{"formula": "wurtzite magnesium oxide", "case": "(11-20)-plane biaxial strain: +3%", "xc": "DFT (PBE)", "lowest optical phonon at the zone centre (negative if imaginary) [cm⁻¹]": 171.0, "mean electronic relative permittivity": 3.060, "experiment": "unstrained MgO (Fm-3m): electronic permittivity 3.01 (295 K, from oscillator fit to reflectance, infrared reflectance)"}
{"formula": "CdPbSe2", "sg": "R-3m", "xc": "WC", "remark": "doubtful: the gap is so narrow that the bands may be inverted", "hole mass (harmonic mean over directions) [m_e]": 0.404}
{"formula": "h-gallium telluride", "xc": "PBE+D3(BJ)", "density of states within about 0.2 eV of the Fermi level [states/eV per atom]": 0.016}
{"formula": "Ru6Ir", "sg": "P-3m1", "case": "at 1.5 GPa", "xc": "SevenNet-l3i5 (machine-learned potential)", "volume [Å³ per atom]": 13.9}
{"formula": "ordered In0.875Ga0.125As", "sg": "Pm", "case": "(001)-plane biaxial strain: -0.75%", "xc": "MACE-MPA-0 (machine-learned potential)", "volume [Å³ per atom]": 28.7}
{"formula": "Ga4TeSeS2", "sg": "P3m1", "case": "uniaxial [1-100] strain of -1%", "xc": "PET-OMAD-S+D3(BJ) (machine-learned potential)", "lowest optical phonon at the zone centre (negative if imaginary) [cm⁻¹]": 29.03}
{"formula": "thallium gallium telluride (TlGaTe2)", "sg": "I4/mcm", "case": "uniaxial [001] strain of -1.5%", "xc": "DFT (PBE)", "calculated band gap [eV]": 0.50, "experiment": "unstrained TlGaTe2 (I4/mcm): band gap 0.84 eV (thermal gap from electrical transport)"}
{"formula": "Sc2Lu2Si3", "sg": "P-6m2", "xc": "DFT (PBEsol)", "density [g/cm³]": 5.085, "mean distance to the nearest neighbour [Å]": 2.615, "lattice constant a [Å]": 4.474, "lattice constant c [Å]": 9.875, "mean distance from the Lu site to its 4 nearest neighbours [Å]": 2.757}
{"formula": "SbInS2", "sg": "P-6m2", "xc": "DFT (PBEsol)", "formation energy [eV per atom]": -0.05}
{"formula": "TiPbK2O4", "sg": "I-4m2", "xc": "DFT (PBE)", "remark": "doubtful", "mean electron effective mass [electron masses]": 1.11}
{"formula": "anduoite (ruthenium diarsenide)", "xc": "DFT (r2SCAN)", "hole mass (harmonic mean over directions) [m_e]": 0.292}
{"formula": "WNb", "sg": "P4/mmm", "xc": "DFT (PBE)", "density of states within about 0.2 eV of the Fermi level [states/eV per atom]": 0.662, "mean Fermi velocity [10⁵ m/s]": 7.194}